According to PET-OMat-S+D3(BJ) (machine-learned potential), β-TeO2 in Pbca (at 6 GPa) has an atomic volume of 14 Å³/atom. Measurements on TeO2 (Pbca) at ambient pressure find a volume of 15.36 Å³/atom (diffraction). According to N12, ZnY2GeN4 in I-42m has an electron effective mass m* of 0.25 m_0. According to r2SCAN, orthorhombic Mo3PbO8 in Immm has an atomic volume of 13 Å³/atom. According to r2SCAN+SOC, trigonal Cd5ZnSTe5 in P3m1 has an electron effective mass m* of 0.11 m_0. According to PBEsol, monoclinic Fe3Co2Ni7 in C2 (biaxially strained by -1% in the (001) plane) has a density of states within about 0.4 eV of the Fermi energy of 0.849 states/eV per atom, a near-E_F spin polarization of -45.20 %, a maximum site-projected spin moment of 2.719 μ_B, a strain energy per atom of 3.111 meV per atom and a direction-averaged in-plane stress σ_ip (positive for tension) of -5.097 GPa. At the OFR2 level, tetragonal LaCo2B2 in I4/mmm shows an atomic volume of 13 Å³/atom. At the BLYP level, hexagonal NaCuS in P63/mmc shows a calculated direct gap E_g,dir of 0.697 eV. At the PBEsol level, PuSb in Fm-3m (+2.25% biaxial strain in the (001) plane) shows an atomic volume of 30 Å³/atom. Experiment gives unstrained PuSb (Fm-3m) a volume of 30.39 Å³/atom (diffraction).